Computed values

1. Ca4MgTeS4 (Immm): SevenNet-0 (machine-learned potential) volume 24.0 Å³/atom
2. Hf3Ta4C7 (C2/m), neutral missing Ta atom (v_Ta) (site 2 of 2), 42-atom cell, from the pure elements: DFT-PBEsol defect formation energy 4.87 eV
3. HfPo (P63/mmc), (10-10) surface, 12.8 Å film: DFT-r2SCAN (remark: doubtful: the cells may differ in a second way, such as a distortion that only some of them made, so their differences needn't come from the stated change) vacuum work function 3.61 eV
4. CrCo3 (I4/mmm), (100) surface, 3.5 Å film: HSE03 net spin moment 2.54 Bohr magnetons per atom
5. TaVSi (Pnma), (001) surface, 3.9 Å film: HSE12s vacuum work function 4.48 eV
6. YCo4Sn6 (I-42m), (100) surface, 9.9 Å film: DFT-HSE06 (remark: doubtful) vacuum work function 4.27 eV
7. Zr3As2 (Pnma), (001) surface, 10.1 Å film: DFT (LDA) calculated VBM–CBM gap 0.00 eV
8. Y8SiTe3Se3 (R-3m), neutral Si self-interstitial (Si_i), 30-atom cell: DFT-r2SCAN density of states N(E) averaged over approximately EF ± 0.4 eV 0.404 states/eV per atom
9. ordered Ge0.875Si0.125 (P21/m): DFT-HSE06 calculated max. energy gap near EF 0.557 eV, calculated HOMO-LUMO energy gap ΔEHL 0.557 eV
10. Hf2CSb (P63/mmc), (11-20) surface, 6.8 Å film: rev-vdW-DF2 calculated VBM–CBM gap 0.00 eV
11. WSeS (P-6m2), neutral W vacancy (next to 6 Se), 24-atom cell, from the pure elements: r2SCAN+rVV10 defect formation energy 4.98 eV
12. Sr3BSbO3 (P63/mmc), P-for-Sb substitution (P_Sb), 1 in 6: DFT-PBEsol ΔE_sub 0.19 eV
13. V2MnBr6 (C2/m), neutral Mn antisite on the vanadium site (Mn_V), 27-atom cell: DFT (LDA) (remark: not the ground state) calculated HOMO-LUMO energy gap ΔEHL 0.000 eV
14. inverse spinel NiFe2O4 (Imma), Ga substituting for Ni, 1 in 4: DFT-HSE06 (remark: doubtful) calculated max. energy gap near EF 1.556 eV, calculated HOMO-LUMO energy gap ΔEHL 0.000 eV, cell spin magnetic moment 33 Bohr magnetons, largest local magnetic moment (spin contribution) 4.162 Bohr magnetons
15. NiCu2Al (P4/mmm): r2SCAN+SOC density of states N(E) averaged over approximately EF ± 0.4 eV 0.408 states/eV per atom
16. CaPdBi (F-43m): DFT-PBEsol (remark: without LO-TO splitting) highest phonon wavenumber at q = 0 (without LO–TO splitting) 188 cm^-1
17. Ti2TaMn3 (P4/mmm), (110) surface, 8.4 Å film: DFT-r2SCAN (remark: doubtful) vacuum work function 4.61 eV
18. Ba3SiO (Imma): r2SCAN+D3(BJ) calculated max. energy gap near EF 0.207 eV, calculated HOMO-LUMO energy gap ΔEHL 0.207 eV; vs measured: Ba3SiO (orthorhombic inverse perovskite, Pnma): band gap = 0.62 eV (ceramic, 300 K, diffuse reflectance)
19. La3RuIn (P63/mmc): DFT-r2SCAN heat of formation -0.51 eV/atom
20. Y2Ti2O5S2 (YTOS) (I4/mmm), (101) surface, 11.1 Å film: r2SCAN+rVV10 conduction band minimum below the vacuum level 3.73 eV
21. VCo3Ga2 (P4/mmm), (110) surface, 11.4 Å film: vdW-DF2 vacuum work function 4.96 eV
22. Y2CoAl (P4/mmm), Si substituting for Al, 1 in 8: DFT-r2SCAN density of states N(E) averaged over approximately EF ± 0.4 eV 0.457 states/eV per atom, DOS spin polarization near EF 18.18 %, cell spin magnetic moment 6.747 Bohr magnetons, largest local magnetic moment (spin contribution) 1.583 Bohr magnetons
23. ordered Hf0.5Ti0.5Ag (P4mm), (110) surface, 4.7 Å film: rev-vdW-DF2 density of states N(E) averaged over approximately EF ± 0.2 eV 1.334 states/eV per atom
24. FeGeOS (P212121): DFT-r2SCAN (remark: doubtful: it includes the strain energy of another functional's geometry) heat of formation -0.63 eV/atom